Crystal, Symmetry, System, measured, Method, Remark, Result
ordered BaIn₂.₅Al₁.₅, "P4̄m2, No. 115", -, -, mTASK, doubtful, D(E) averaged from about 0.2 eV below to about 0.2 eV above EF 0.234 states/eV per atom
NbSi, "Cmmm, No. 65", -, -, PBEsol, -, D(E) averaged from about 0.4 eV below to about 0.4 eV above EF 0.518 states/eV per atom
Fe3In4, C2/m, at 12 GPa, -, PBEsol+DMFT, -, maximum long-time d-shell magnetic moment in the paramagnetic phase 1.309 μB; highest instantaneous on-site magnetic moment of the d electrons 2.087 μB; mass enhancement m*/m 3.089
ZrPdSn, Pnma, -, ZrPdSn (F-43m): volume 21.05 Å³/atom (diffraction), PET-OMAD-S (machine-learned potential), -, mean atomic volume 19.2 A^3/atom
CoVGe₂, "P4/nmm, No. 129", -, -, PBEsol, without LO-TO splitting, maximum zone-center phonon frequency (no LO-TO splitting) 324 cm-1
Ti5Al2C3, R-3m, -2% biaxial strain in the (11-20) plane, -, r2SCAN, -, "D(E) averaged from about 0.2 eV below to about 0.2 eV above EF 0.307 states/eV per atom; E(ε) − E(0) 12.46 meV/atom; average in-plane normal stress (+ tensile, − compressive) -7.855 GPa"
AgNaTa2O6, Amm2, -, -, HSE06@PBE, -, theoretical min. direct gap 4.051 eV
NiCo₇Ir₂, "P3m1, No. 156", -, -, PBEsol, -, formation energy per atom 0.07 eV atom⁻¹
InPt₂Lu₂, "P4/mbm, No. 127", -, -, rMS-RPBEl, -, mean atomic volume 20.8 A^3/atom
N-niobium pentoxide, "C2/m, No. 12", +1% (001) biaxial strain, Nb2O5 (phase not stated): band gap 3.4 eV (n-type), HISS, -, theoretical band gap Eg 3.76 eV
CuMgBa₆, "I4/mmm, No. 139", -, -, PBEsol, -, D(E) averaged from about 0.2 eV below to about 0.2 eV above EF 1.304 states/eV per atom; G_VRH 8.52 GPa; Hill-averaged Young's modulus 20.84 GPa; elastic modulus C11 22.35 GPa; elastic modulus C12 9.88 GPa; elastic modulus C13 6.93 GPa
Sn₄Ge₂Se₃Te₃, "P2/m, No. 10", -0.5% (001) biaxial strain, -, r2SCAN, -, a-axis lattice constant 7.348 Å; cell parameter along the b axis 4.262 Å; cell length c 10.61 Å; D_calc 6.199 g/cm³; avg. NN distance rNN 2.970 Å; shortest Sn–X distance (X in the first shell) 2.986 Å